According to DFT (PBEsol), TiSO5 [Pnma] (+2% uniaxial strain along [010]) has a longest distance from O to its first shell of neighbours of 1.792 Å and a mean transverse strain of -0.502 %. At the r2SCAN meta-GGA level, InScAl2O6 [P21/c, no. 14] (-1% biaxial strain in the (001) plane) shows a volume of 10.7 Å³ per atom. At the DFT-LDA level, Ni3CuBi2 [P-6m2, no. 187] shows a density of states within about 0.2 eV of the Fermi level of 0.625 states/eV per atom. According to r2SCAN meta-GGA, PbGeH8 [Amm2, no. 38] has a theoretical band gap of 0.00 eV. At the DFT (PBE) level, Pt6HgSn [R-3m, no. 166] (remark: doubtful: it includes the strain energy of another functional's geometry) shows an energy of formation of 0.01 eV per atom. At the optB88-vdW level, Nb4Te3 [R-3m] shows a density of states within about 0.2 eV of the Fermi level of 1.053 states/eV per atom. According to MACE-MPA-0 (machine-learned potential), NbPtAl2 [I-4m2, no. 119] has a lowest optical phonon at the zone centre (negative if imaginary) of 111.2 cm⁻¹. According to PET-OMat-S+D3(BJ) (machine-learned potential), ZnGeN2 [P3m1, no. 156] (+0.75% biaxial strain in the (0001) plane) has a volume of 11.8 Å³ per atom. In experiments on unstrained ZnGeN2 (Pna21), the volume is 11.40 Å³/atom (diffraction). According to DFT-LDA, Ba4PbSn5O15 [P4/mmm] has a mean electron mass of 0.21 electron masses. According to DFT (PBEsol), ScBN2 [P4/mmm, no. 123] has a density of 3.816 g/cm³, a mean distance to the nearest neighbour of 2.088 Å, a lattice constant a of 2.953 Å, a lattice constant c of 4.182 Å and a mean distance from the B site to its 6 nearest neighbours of 2.089 Å. At the r2SCAN meta-GGA level, Li3PbC2 [Imm2, no. 44] shows a density of states within about 0.4 eV of the Fermi level of 0.209 states/eV per atom. According to DFT (PBEsol), HfV3O8 [P2/m, no. 10] has a volume of 10.4 Å³ per atom. According to r2SCAN+D3(BJ), Nb2TiRe [P2/m, no. 10] has a density of states within about 0.2 eV of the Fermi level of 0.970 states/eV per atom. According to rVV10, PbCdS2 [P4/mmm] (on the lattice of SnCdS2) has an elastic constant C33 of 153.1 GPa and an elastic constant C44 of 20.40 GPa. At the DFT (PBE) level, a freestanding sheet of W2NbS3Se3 (remark: doubtful) shows a work function of 5.60 eV. At the SCAN level, ScGe2SbS5 [P3m1, no. 156] shows a hole mass (harmonic mean over directions) of 0.775 m_e.